Formula; Symmetry; Method; Volume [Å³/atom]; expt.
Co1 F2; P4₂/mnm, tetragonal; optB88-vdW; 11.8; volume 11.69 Å³/atom (diffraction)
Cd6 Yb1; I23, cubic; HSEsol; 22.2; volume 22.76 Å³/atom (diffraction)
spinel MnFe₂O₄; Fd3̄m, cubic; r2SCAN0; 10.9; volume 10.96 Å³/atom (diffraction)
dioptase (CuSiO₃·H₂O); -; DFT-LDA; 9.5; volume 9.34 Å³/atom (diffraction)
A15 V3Ga; Pm-3n; BLYP; 14.2; -
Na3AlF6; P21/c; PBE+D3; 11.9; volume 11.72 Å³/atom (diffraction)
In1 Ni2 Ti1; Fm3̄m, cubic; vdW-DF2; 15.4; -
trigonal Mg₃Sb₂; -; HSE06+D3; 24.5; volume 26.18 Å³/atom (diffraction)
FeSi-type CrSi; -; B3LYP; 13.0; volume 12.33 Å³/atom (diffraction)
NH6AsO4; I-42d; SCAN; 9.2; volume 9.53 Å³/atom (diffraction)
double perovskite Cs₂NaBiCl₆; -; BEEF-vdW; 34.5; volume 31.87 Å³/atom (298 K, diffraction)
Hg1 In2 Te4; I4̄2m, tetragonal; SCAN; 35.3; Hg1 In2 Te4 (I-4): volume 33.81 Å³/atom (diffraction)